Simulation summary

compound; space group; system; measured; functional; remark; result
Hf2Se4Te2Zr; C2/m, no. 12; -; -; rev-vdW-DF2; -; atomic volume 27.1 A^3/atom
Fe8MnNiPd2; Pmm2, no. 25; +2.4% uniaxial strain along [001]; -; BEEF-vdW; doubtful; computed bandgap 0.00 eV
cubic perovskite InLaO3; -; -; -; HSE06; -; "computed minimum direct energy gap 4.538 eV; median optical transition energy 8.423 eV"
4H-Ge; -; +4.5% shear strain between [11-20] and [1-100]; -; SevenNet-l3i5 (machine-learned potential); -; "strain energy E_s 3.978 meV per atom; stress in shear 1.185 GPa"
CaMgS2; Pmmn; -; -; PBEsol; -; "polycrystalline transverse sound velocity 2.588 km/s; Debye temperature Θ_D from the average sound velocity 314.6 K"
Li2SiO3; Cmc21; +3.6% uniaxial strain along [010]; unstrained Li2SiO3 (Cmc21): volume 9.83 Å³/atom (298 K, diffraction); LDA; -; atomic volume 9.8 A^3/atom
MoS4Zr; C2/m, no. 12; -; -; MS-PBEl; doubtful: it includes the strain energy of another functional's geometry; enthalpy of formation -0.89 eV atom⁻¹
Ni2NpSi2; I4/mmm, no. 139; +1.5% biaxial strain in the (110) plane; -; SevenNet-0 (machine-learned potential); -; "strain energy E_s 3.490 meV per atom; average in-plane stress (tensile positive) 2.525 GPa"
Nb3TaMo4; P4/mmm; -; -; MACE-MPA-0 (machine-learned potential); -; bulk modulus 259 GPa
Rb2TeBr2Cl2I2; C2/m; -4.5% uniaxial strain along [010], other dimensions held; -; HSE06; -; "computed minimum direct energy gap 2.729 eV; hole effective mass (harmonic mean over directions) 1.168 m_0; strain energy E_s 3.909 meV per atom; applied uniaxial stress (σ > 0 for tension) -0.676 GPa"
LiO2; Pa-3, no. 205; -; LiO2 (Fm-3m): volume 8.59 Å³/atom (diffraction); r2SCAN; -; atomic volume 9.0 A^3/atom
Ag4GeTe8TiZn2; C2, no. 5; -; -; SevenNet-0 (machine-learned potential); -; bulk modulus 40 GPa
SrCa4MgO6; C2/m; -; -; SevenNet-0+D3(BJ) (machine-learned potential); -; enthalpy of formation -2.98 eV atom⁻¹
CuFSrTe; P4/nmm, no. 129; -; -; PBEsol+D3; -; computed bandgap 1.46 eV
Ni5Ti; C2/m, no. 12; -; -; EAM (force field); -; atomic volume 11.7 A^3/atom
ordered AlAs0.75Sb0.25; I-42m, no. 121; -; -; MACE-MPA-0+D3(BJ) (machine-learned potential); -; enthalpy of formation -0.32 eV atom⁻¹
GaRu3; Fm-3m, no. 225; -; -; PET-OMat-S (machine-learned potential); without LO-TO splitting; highest Γ-point phonon frequency 199 cm^-1
AuLa2Pt; Pmc21, no. 26; -; -; r2SCAN; -; near-Fermi-level density of states (DOS, window half-width ≈ 0.2 eV) 0.787 states/eV per atom
ordered Mo0.5W0.5B2; R-3m, no. 166; R-3m order with 14% unlike pairs; -; r2SCAN; -; atomic volume 9.1 A^3/atom
Al2As2In3P3; R3m, no. 160; -; -; PBEsol; -; atomic volume 24.4 A^3/atom
Ge3Se4; C2/m; +1.6% biaxial strain in the (010) plane; -; r2SCAN; -; "a 14.72 Å; b lattice parameter 3.719 Å; c 6.701 Å; density 5.392 g cm⁻³; average nearest-neighbor distance ⟨d_NN⟩ 2.645 Å; smallest first-neighbour distance of selenium 2.600 Å"
CO2; C2/c, no. 15; at 3 GPa; -; EV93; -; hole effective mass (harmonic mean over directions) 2.957 m_0
Pb2S3TeZn2; Amm2, no. 38; -; -; HSE06; -; computed bandgap 0.99 eV
Co2Hf3Pd2Si5; Pmm2, no. 25; -; -; PBEsol; -; near-Fermi-level density of states (DOS, window half-width ≈ 0.4 eV) 0.461 states/eV per atom